Computed values

* BAs (P-6m2): vdW-DF2 computed band gap 0.72 eV [lab value: BAs (zincblende, F-43m): band gap = 1.82 eV]
* rock-salt rubidium hydride (Fm3̄m, cubic): PBE0 computed band gap 4.23 eV [lab value: band gap = 4.91 eV (powder, optical transmission)]
* Ca₃CdO₄ (P4/mmm, tetragonal), (110) slab, 4.8 Å thick film: r2SCAN computed band gap 2.34 eV
* cadmium dichloride (CdCl₂) (R3̄m, rhombohedral): LDA computed band gap 3.11 eV [lab value: band gap = 6.4 eV (single crystal, near-normal-incidence reflectance)]
* MoSeTe (Pnma, orthorhombic), freestanding sheet, 1-layer slab: HSE06 computed band gap 1.71 eV
* gallium(III) antimonide (GaSb), (110)-oriented slab, with a thickness of about 9 Å: r2SCAN computed band gap 0.71 eV
* GaAlSbAs (R3m, rhombohedral), (112̄0) slab, 8.3 Å thick film: PBEsol computed band gap 0.75 eV
* GeSb2Te4 (R3m): HSE06 computed band gap 0.36 eV
* PbSe (Cmcm), sheet, 1 layer: LDA computed band gap 1.13 eV [lab value: bulk PbSe (cubic, Fm-3m): band gap = 0.27 eV (300 K)]
* indium(II) sulfide (InS) (C2/m, monoclinic), freestanding sheet, 1-layer slab: r2SCAN+D4 computed band gap 2.37 eV [lab value: bulk InS (orthorhombic, Pnnm): band gap = 2.07 eV (4.2 K)]
* SbVSe₄, freestanding sheet: PBEsol computed band gap 0.00 eV
* GeSiN₂O (Cc, monoclinic), (010) slab, 8.5 Å thick film: PBE computed band gap 2.41 eV